Calculated properties

crystal  space group  system  functional  remark  result  measured
KTa6Si6N15  P-62m  -  r2SCAN  the magnetic order is undecided  magnetic moment 0.04 Bohr magnetons per atom  -
NaLiAl3SbTe4  #6  -  r2SCAN+rVV10  -  crystallographic density Dx 4.07 g/cm^3; decomposition energy ΔEd (compound minus competing phases) 18 meV per atom; cohesive energy (E_coh) 3.36 eV/atom  -
KBa2PCl2  #194  -  r2SCAN  -  crystallographic density Dx 3.31 g/cm^3; decomposition energy ΔEd (compound minus competing phases) 21 meV per atom; cohesive energy (E_coh) 3.86 eV/atom  -
CaGa4  C2/m  (010) surface  r2SCAN  perhaps lowered by a distortion  γ_surf 0.70 J/m2  -
NiIrGe2  #31  (101) surface, non-spin-polarized  r2SCAN+rVV10  -  γ_surf 1.81 J/m2  -
Zn2Al2Se5  #4  selenium-site arsenic (As_Se)  the study of a defect (r2SCAN, along one configuration coordinate)  -  defect luminescence FWHM at 300 K 0.35 eV; defect Huang-Rhys factor S 15.7  -
NaInS2  #166  -  r2SCAN  -  volume 20.9 Å3/atom  volume = 20.76 Å³/atom (diffraction)
Nb2O3(CO3)2  #12  -  HSEsol  -  heat of formation -2.15 eV/atom  -
LiZn5V5O17(SO4)  #1  non-spin-polarized  r2SCANh  -  volume 11.8 Å3/atom  -
Hf8Cu5Pb2  #136  -  r2SCAN  -  crystallographic density Dx 12.56 g/cm^3; decomposition energy ΔEd (compound minus competing phases) 292 meV per atom; cohesive energy (E_coh) 4.95 eV/atom; total DOS at the Fermi energy 0.99 per eV per atom  -
orthorhombic ZnSiN2  -  ion: Cu, by: interstitial, directions: 1  a search for hops corrected in HSE06 (with a learned potential, which alone relaxed some or all structures)  -  lowest barrier to long-range interstitial Cu migration with the HSE06 hybrid functional 0.51 eV  -
Hf5NbC6  #151  -  r2SCAN  -  shear modulus 206 GPa; tensile modulus 488 GPa  -
Bi4AuMo2ReO16  #1  -  r2SCAN  -  volume 14.4 Å3/atom  -
SrLaPt6P2  #129  (101) surface  RPBE  -  DFT (RPBE) adsorption energy for O* 0.22 eV; E_ads of CO (RPBE) -1.03 eV; DFT-RPBE adsorption energy of atomic oxygen minus that of CO 1.26 eV  -
KFeSi4O10  #18  element: O  r2SCAN+U  -  O vacancy formation energy E_vac at the surface 5.23 eV  -
Sr16MnCr7W8O48  #87  -  r2SCAN+U  -  volume 12.2 Å3/atom  -
Ni34Zn12N11  #65  -  r2SCAN  -  crystallographic density Dx 8.24 g/cm^3; decomposition energy ΔEd (compound minus competing phases) 3 meV per atom; cohesive energy (E_coh) 4.18 eV/atom; total DOS at the Fermi energy 0.52 per eV per atom  -
Y2O2Se  #164  -  r2SCAN+rVV10  -  crystallographic density Dx 5.59 g/cm^3; decomposition energy ΔEd (compound minus competing phases) -96 meV per atom; cohesive energy (E_coh) 6.89 eV/atom  -
KLaTeSe  #160  -  r2SCAN+rVV10  -  magnetic moment 0.00 Bohr magnetons per atom  -
SrZn15S16  #6  -  PBEsol  -  volume 19.9 Å3/atom  -
La4RhTe3  #13  -  r2SCAN+rVV10  -  weighted surface energy γ̄ (Wulff shape) 0.69 J/m2; area fraction of the dominant facet family in the Wulff shape 40 %; Wulff shape flatness 1.01; elongation ratio of the Wulff shape 1.09; sphericity Ψ of the equilibrium particle shape 0.88; formation energy at a particle size of 5 nm -1.355 eV/atom  -
HfGa  Cmcm  -  PBEsol  -  volume 18.1 Å3/atom  HfGa (Pbcm): volume = 18.35 Å³/atom (diffraction)
Hf2ZrTi2Os5Ir5Al5  C2  -  r2SCAN  -  computed VBM–CBM gap 0.58 eV  -
TiW2Ga2B4  #71  (010) surface  r2SCAN  -  γ_surf 1.42 J/m2  -